Computed values

[PET-OMAD-S (machine-learned potential)] Al2B3As5 (R3m): energy of formation = 0.03 eV per atom
[DFT (PBEsol)] PbSi5C6 (Cm), Ge substituting for Si (site 3 of 5), 1 in 10: substitution energy = 1.03 eV
[HSE06 hybrid DFT] Ge1 S3 Sn1 (#14), sheet, 1-layer slab: electron affinity = 3.50 eV
[PBEsol+D3(BJ)] ordered GaSe0.5S0.5 (#160) (remark: doubtful: it includes the strain energy of another functional's geometry): energy of formation = -0.60 eV per atom
[r2SCAN+rVV10] Cd2Al3CrS8 (R-3m): transverse speed of sound in a polycrystal = 3.086 km/s, elastic Debye temperature = 384.0 K
[DFT (PBEsol)] InGa2Sb2Bi (P3m1), (11-20) surface, 8.9 Å film: surface energy = 0.44 J/m²
[rev-vdW-DF2] litharge (PbO), sheet, 4-layer slab: mean distance to the nearest neighbour = 2.339 Å, height between the outermost atoms = 17.90 Å, mean spacing of the layers = 5.164 Å
[WC] O4 Ti1 W1 (#119), (100) face, 7.8 Å slab: work function = 3.79 eV
[PW91] PbSnSTe (R3m), (11-20) surface, 8.8 Å film (remark: doubtful: it includes the strain energy of another functional's geometry): surface energy = 0.18 J/m²
[MACE-MPA-0 (machine-learned potential)] O4 Si1 Ti1 (#109): shear modulus (Hill average) = 140.8 GPa, Young's modulus (Hill average) = 354.3 GPa, elastic constant C11 = 465.9 GPa, elastic constant C12 = 33.45 GPa, elastic constant C13 = 173.9 GPa, elastic constant C33 = 565.4 GPa
[DFT (PBE)] Ca3 F8 Mg1 (#71): mean distance from Ca to its 6 nearest neighbours = 2.274 Å
[DFT (PBEsol)] SnO2 (P3121), (0001) surface, 6.3 Å film: electron affinity = 6.37 eV [expt.: SnO2 (P42/mnm): electron affinity 4.8 eV]
[DFT (PBE)] B4 N3 P1, sheet: highest zone-centre vibration of the computed cell = 1250 cm⁻¹
[DFT-LDA] rhombohedral NaNbO3 (#161), (11-20) face, 10.8 Å slab: calculated smallest direct gap = 2.628 eV [expt.: bulk NaNbO3 (Pbcm): smallest direct gap 4.45 eV (295 K, spectroscopic ellipsometry)]
[HSE06 hybrid DFT] Cd4 S1 Se1 Te2 (#160), (11-20) face, 8.8 Å slab: calculated band gap = 2.18 eV
[DFT (PBE)] HfTiO4 (P2/c), (001) surface, 10.2 Å film: mean distance to the nearest neighbour = 1.901 Å, distance between the film's outermost nuclei = 9.353 Å, shortest distance between two atoms = 1.788 Å
[DFT-LDA] monoclinic Ga2S3, (010) face, 12.6 Å slab: mean distance to the nearest neighbour = 2.246 Å, distance between the film's outermost nuclei = 12.50 Å, shortest distance between two atoms = 2.195 Å
[r2SCAN+D3(BJ)+SOC] TaMo3N4, (10-10) film, about 7 Å thick: density of states within about 0.2 eV of the Fermi level = 0.527 states/eV per atom
[PET-OMat-S (machine-learned potential)] Nb1 Re1 Si4 (#12): energy of formation = -0.43 eV per atom
[DFT (PBE)] RuNi2AgAl4 (R-3m), Si substituting for Al (next to 1 Ag, 6 Al, 4 Ni and 3 Ru), 25% Si (remark: doubtful): lattice constant c = 21.14 Å
[WC] galena (PbS) (#225): volume = 26.2 Å³ per atom [expt.: volume 26.06 Å³/atom (250 K, diffraction)]
[RPBE] Ga2 Te3 (#166), (11-20) face, 4.1 Å slab (remark: doubtful: it includes the strain energy of another functional's geometry): surface energy = -0.10 J/m²
[DFT (PBEsol)] Ga1 N1, (110) film, thickness ≈ 11 Å: ionization potential = 5.82 eV
[rev-vdW-DF2] Ge2 Hf1 Nb1 O8 (#89) (remark: doubtful: it includes the strain energy of another functional's geometry): energy of formation = -2.43 eV per atom